First-principles data

Crystal	Space group	Case	Functional	Result	observed
Cl5 Cs2 I1 Mo1	No. 5	-	r²SCAN+U+rVV10	average volume per atom 32 A^3/atom	-
Mo1 O8 Ta2	No. 8	-	HSE06	theoretical smallest direct band-gap energy Eg,dir 2.85 eV	-
Pt2 Rb1 S3	No. 166	-	r²SCAN+rVV10	incompressibility 40 GPa	-
Ni1 Si2 Y1	No. 63	-	the RPA on formation and cohesion (on PBEsol's orbitals)	energy of formation from the elements within the RPA -0.82 eV per atom	-
Cs3 Sb1	No. 221	-	r²SCAN+rVV10	average volume per atom 109 A^3/atom	-
B1 Co1 W1	No. 62	double counting: fixed, kelvin: 600	PBEsol+DMFT at 600 K with a fixed double counting	magnetic-ion PDOS normalized to the total DOS at the poorer DMFT gap edge (0 when the gap is absent or determined by a wide band) 0.0 %	-
Bi1 Mg1 Na1	No. 62	-	PBE	net magnetization 0.0 μ_B/atom	-
Ga1 H6 Li3	No. 148	-	r2SCAN	formation energy per atom -0.2 eV per atom	-
Li2 O3 Ti1	No. 12	NSP calculation	r²SCAN+U	average volume per atom 9 A^3/atom	Li2 O3 Ti1 (C2/c): volume 8.86 Å³/atom (diffraction)
AcTaO4	Cmc21	-	r²SCANh	net magnetization 0.0 μ_B/atom	-
Fe1 Mn2 Ni1 Sb2	No. 115	-	r2SCAN	formation energy per atom -0.2 eV per atom	-
Ge1 S1 Se1	No. 6	gap: HSE06, wavelength: 589, thickness: 500	r²SCAN+D4 with independent particles and HSE06's gap, where absorption reaches 1 per μm	photon energy at α = 1 × 10⁴ cm⁻¹ 2.04 eV	-
Al2 Co3 Gd1	No. 191	-	r2SCAN	average volume per atom 15 A^3/atom	-
ellisite (Tl3AsS3)	R3m	-	r²SCAN+rVV10	crystal density 6.91 g/cm³; energy above the convex hull of competing phases 94 meV/atom; cohesive energy 3.07 eV per atom	density 7.18 g/cm³ (ellisite, calculated from X-ray cell)
YW2B6	Immm	-	PBE	incompressibility 247 GPa	-
As4 Mg1 Mn4 Zn1	No. 121	-	r2SCAN	largest site-resolved magnetic moment 3.97 μ_B; μ_0M_s 0.00 T; energetic preference for ferromagnetism over the lowest-lying alternative ordering -444 meV per magnetic atom	-
F6 Li1 Pd2	No. 15	-	r2SCAN	crystal density 5.12 g/cm³; energy above the convex hull of competing phases 15 meV/atom; cohesive energy 3.51 eV per atom	-
Na1 S4 Sc1 Sn1	No. 51	-	r2SCAN	formation energy per atom -1.3 eV per atom	-
brownmillerite Ca2Al2O5	-	-	HSE06	formation energy per atom -3.1 eV per atom	Ca2Al2O5 (phase not stated): formation enthalpy -704 kcal/mol (298 K)
Ca2 Mn1 O6 Ti1	No. 14	-	PBE	formation energy per atom -2.7 eV per atom	-
TlMnIO6	P312	-	r2SCAN	formation energy per atom -1.0 eV per atom	-
H2 O2 Sr1	No. 62	-	DD-r²SCANH with spin-orbit coupling	energy by which the lowest direct gap exceeds the band gap with the DD-r2SCANH functional 0.16 eV	-
Ca1 Mg3 Si3 Yb2	No. 38	-	r2SCAN	average volume per atom 22 A^3/atom	-
Sn1 Tc1 Ti2	No. 225	-	r2SCAN	crystal density 7.80 g/cm³; cohesive energy 5.03 eV per atom; density of states at the Fermi level 0.80 per eV per atom	-